| Crystal | Symmetry | Case | Method | Atomic volume [Å3/atom] | expt. |
|---|---|---|---|---|---|
| PdSn2 | Fm-3m | - | M06-SX | 22.5 | PdSn2 (I41/acd): volume = 21.37 Å³/atom (diffraction) |
| In₂AlN₃ | P-3m1, No. 164 | biaxial ε∥ = +1.6%, (0001) plane | PET-MAD-S 1.6 (machine-learned potential) | 11.4 | - |